## K2PbZnO4 (Pc)
r²SCAN results
ΔHf: -1.41 eV per atom

## ScCrO3 (R3c)
HSE results
site magnetic moment (max.): 2.42 μ_B
μ_0M_s: 0.00 T
FM stabilisation energy against the most favourable competing order: -6 meV per magnetic atom
measured: ScCrO3 (Pnma): ordered moment 2.7 μB (for Cr, 1.5 K, neutron powder diffraction)